r2SCAN predicts that SnGeSeTe [No. 47] (P = 2 GPa) has an atomic volume of 26.4 Å³/atom.
PBEsol gives Ti2AlN [P63/mmc] (+1.5% biaxial strain in the (11-20) plane) an atomic volume of 13.2 Å³/atom.
r2SCAN predicts that MnH12TeO9 [No. 146] (P = 3 GPa) has an atomic volume of 8.5 Å³/atom.
PET-OMAD-S+D3(BJ) (machine-learned potential) gives C34H44 [No. 2] (P = 1.5 GPa) an atomic volume of 7.1 Å³/atom. Measurements on C34H44 (P-1) at ambient pressure find a volume of 8.63 Å³/atom (223 K, diffraction).
PBEsol gives Cd3S2Se [No. 160] an atomic volume of 25.8 Å³/atom.
HSE06 predicts that SnCuPd2 [No. 123] has an atomic volume of 15.4 Å³/atom.
r2SCAN gives Tl2Se5 [No. 12] an atomic volume of 28.6 Å³/atom.
MACE-MPA-0 (machine-learned potential) gives InLaH6 [No. 166] an atomic volume of 10.7 Å³/atom.
PET-OMat-S (machine-learned potential) predicts that Ni2Nb3Si3Ge [No. 8] has an atomic volume of 14.5 Å³/atom.
r2SCAN gives V2B [No. 140] (P = 5 GPa) an atomic volume of 10.2 Å³/atom.
r2SCAN+SOC predicts that CoTi3Hf3SeS [No. 174] ((0001)-plane biaxial strain: +0.8%) has an atomic volume of 16.4 Å³/atom.
LDA gives CaLaSn4 [F-43m] an atomic volume of 27.1 Å³/atom.
r2SCAN+D3(BJ) gives monoclinic tantalum ditelluride [No. 12] ((100)-plane biaxial strain: -1.5%) an atomic volume of 26.1 Å³/atom. Measurements on unstrained TaTe2 (C2/m) find a volume of 26.32 Å³/atom (diffraction).
PBEsol predicts that CaPt2GaPb [P4/nmm] (-1.6% biaxial strain in the (001) plane) has an atomic volume of 20.4 Å³/atom.
r2SCAN predicts that LiVTe2 [P63/mmc] has an atomic volume of 21.7 Å³/atom.
r2SCAN gives BiNa2RbIn3As [No. 156] an atomic volume of 34.8 Å³/atom.